G0W0@r2SCAN (with r2SCAN's spin-orbit coupling added) run on rhombohedral Sr2AsBr [R-3m, No. 166] finished: calculated least direct gap by G0W0 with spin-orbit coupling = 2.52 eV, calculated excess of the least direct gap over the band gap by G0W0 with spin-orbit coupling = 0.00 eV
DFT-r2SCAN run on orthorhombic Mo3NiB3 [Cmcm, No. 63] finished: share of sunlight that a flat surface absorbs = 40 %, plasmonic quality −ε1/ε2 at 633 nm = 0.00, reflectance at 633 nm = 59 %, transmittance of daylight through a film 10 nm thick = 17 %, contrast of the reflectance between polarisations at 633 nm = 7 points, ratio of the second-greatest to the greatest of the three principal plasma energies = 0.97
r2SCAN+rVV10 run on rhombohedral KPb2SbTe4 [R-3m, No. 166] finished: net magnetic moment = 0.00 μB per atom
linear response in r2SCAN run on tetragonal Li2PdH2 [I4/mmm, No. 139] finished: electron-phonon coupling λ = 0.15
r2SCAN+D4 run on Zr(CN2)2 [Pbcn] finished: static dielectric constant = 13.9
Boltzmann equation in r2SCAN run on PbPtO3 [Cmcm], temperature: 300 finished: mean lattice thermal conductivity at 300 K by the Boltzmann equation in r2SCAN = 16.50 W/(m K)
a fit to the RPA's screening (on r2SCAN's bands) run on Mg9Se8I2 [P-3m1] finished: inverse range of the screening = 1.22 Å⁻¹
DFT-r2SCAN run on trigonal BaIrGeH [P3m1, No. 156] finished: calculated band gap = 0.00 eV
DFT-r2SCAN run on tetragonal Mg5HgGa3Al [P4mm, No. 99] finished: net magnetic moment = 0.00 μB per atom
r2SCAN+D4 run on orthorhombic HgI2 [Pna21, No. 33] finished: volume = 41.5 Å³ per atom [measured: HgI2 (P42/nmc): volume 39.46 Å³/atom (diffraction)]
DFT-r2SCAN run on orthorhombic ScNiSi2 [Cmcm, No. 63] finished: formation energy = -0.77 eV per atom
linear response in PBEsol run on hexagonal Nb2GeB2 [P-6m2, No. 187] finished: electron-phonon coupling λ = 0.37
DFT-r2SCAN run on trigonal Li3Sn3AsP2 [P31m, No. 157] finished: density = 4.05 g/cm³, energy above competing phases = 50 meV/atom, cohesive energy = 3.05 eV/atom
DFT-r2SCAN run on α-OsP4 [P21/c] finished: net magnetic moment = 0.00 μB per atom
r2SCAN, Reuss's bound at 300 K run on BaSc2Si3O10 [P21/m] finished: Reuss bulk modulus at 300 K by r2SCAN = 111.3 GPa
DFT-r2SCAN run on tetragonal Li2NiSn2 [I4/mmm, No. 139] finished: formation energy = -0.18 eV per atom